Simulation summary

| Formula | Space group | System | Method | Remark | Result | experiment |
|---|---|---|---|---|---|---|
| ordered Si3.5Ge0.5C3 | R3m, rhombohedral | 8 GPa | GFN1-xTB (tight binding) | - | V/N 12.2 Å3/atom | - |
| alpha-V2O5 | - | - | DFT (r2SCAN) | - | arithmetic mean of the Voigt and Reuss shear moduli 34.91 GPa; polycrystalline Young's modulus (Hill) 88.96 GPa; polycrystalline Poisson's ratio ν (Hill average) 0.274; speed of sound (longitudinal, polycrystalline) 5.757 km s⁻¹; transverse wave speed cT in a polycrystalline solid 3.211 km s⁻¹ | - |
| B2 ZnNi | - | - | MACE-MPA-0 (machine-learned potential) | - | V/N 12.1 Å3/atom | volume = 12.30 Å³/atom (diffraction) |
| Cd4S2SeTe | P3m1 | - | DFT (PBE) | - | E_form -0.55 eV/atom | - |
| B2 MnAu | Pm-3m | - | DFT (LDA) | doubtful: it includes the strain energy of another functional's geometry | E_form 0.27 eV/atom | - |
| rock-salt TiC | Fm-3m | - | DFT (PBE) | - | polycrystalline Poisson's ratio ν (Hill average) 0.214; speed of sound (longitudinal, polycrystalline) 10.05 km s⁻¹; transverse wave speed cT in a polycrystalline solid 6.063 km s⁻¹; ΘD (elastic) 920.6 K; average Fermi velocity 5.697 10⁵ m/s | Poisson's ratio = 0.19 (ceramic, 298 K, hot-pressed, pulse echo overlap), longitudinal speed of sound = 10.12 km/s (ceramic, ultrasonic pulse-echo), transverse speed of sound = 6.1 km/s (ceramic, 96% dense, pulse-echo ultrasonic), Debye temperature = 935 K (300 K) |
| FeIr2Ni | P-6m2 | on the lattice of FeCo2Ni | DFT (PBEsol) | - | c-axis resistivity–mean free path product 4.876 10⁻¹⁶ Ω m² | - |
| TiLuSeO6 | P312, trigonal | - | DFT (PBEsol) | - | computed VBM–CBM gap 0.00 eV | - |
| NbCrS4 | P-6m2, hexagonal | 2 GPa | DFT (r2SCAN) | doubtful | near-Fermi-level density of states (DOS, window half-width ≈ 0.2 eV) 0.455 states/eV per atom | - |
| ordered Sn0.75Si1.25GeC | Pm, monoclinic | - | DFT (PBEsol) | - | V/N 16.7 Å3/atom | - |
| TaSnPt2Te8 | P2/m | - | DFT (PBEsol) | - | E_form -0.23 eV/atom | - |
| ordered W0.5Mo0.5N | P3m1, trigonal | under biaxial strain of +3% in the (10-10) plane | DFT (PBE) | - | strain-induced change in total energy 28.81 meV/atom; half-trace of the in-plane stress tensor (compression negative) 13.04 GPa | - |
| PtHfS4 | P2/m, monoclinic | - | HSE06@PBE | - | computed minimum direct band gap 1.732 eV | - |
| NbLaBa2O6 | C2/m, monoclinic | - | DFT (r2SCAN) | - | a 10.53 Å; lattice parameter b 6.089 Å; length of lattice vector c 6.168 Å; density ρ 6.191 g/cc; average nearest-neighbor distance 2.181 Å; conventional unit cell angle β 125.1 ° | - |
| laurite (RuS2) | - | 9 GPa | DFT (r2SCAN) | - | V/N 14.2 Å3/atom | RuS2 (Pa-3) at ambient pressure: volume = 14.72 Å³/atom (diffraction) |
| ordered Sn0.25Ge0.25Si0.5O2 | C2, monoclinic | -0.8% axial strain in the [100] direction | r2SCAN+rVV10 | - | V/N 14.1 Å3/atom | - |
| MoSSe | P3m1, trigonal | under biaxial strain of +0.75% in the (0001) plane | GFN1-xTB (tight binding) | doubtful: it relaxed to a cell whose proportions differ from the given one's by over 8% | hole effective mass (harmonic mean over directions) 1.414 m0; strain-induced change in total energy 1.128 meV/atom; half-trace of the in-plane stress tensor (compression negative) 1.242 GPa | - |
| Al3In2CuO8 | Cm, monoclinic | under biaxial strain of -1% in the (001) plane | DFT (LDA) | - | computed VBM–CBM gap 0.00 eV | - |
| WSTe | P63mc, hexagonal | - | DFT (r2SCAN) | - | computed VBM–CBM gap 0.59 eV | - |
| ReMoS2Te2 | Imm2, orthorhombic | under biaxial strain of +2.4% in the (001) plane | DFT (r2SCAN) | - | computed VBM–CBM gap 0.00 eV | - |
| HfNbCSi | R3m | - | PET-OMat-S (machine-learned potential) | - | V/N 15.0 Å3/atom | - |
| VTaTiSi6 | P2, monoclinic | - | DFT (LDA) | - | E_form -0.61 eV/atom | - |
| Mg2ZnCl6 | C2/m | - | PBE+D3(BJ) | without LO-TO splitting | top zone-centre optical mode 363 1/cm | - |
| Pt3SnSSe7 | P3m1, trigonal | under biaxial strain of +2.4% in the (0001) plane | PBE+D3(BJ) | - | near-Fermi-level density of states (DOS, window half-width ≈ 0.4 eV) 0.238 states/eV per atom; strain-induced change in total energy 11.85 meV/atom; half-trace of the in-plane stress tensor (compression negative) 3.727 GPa | - |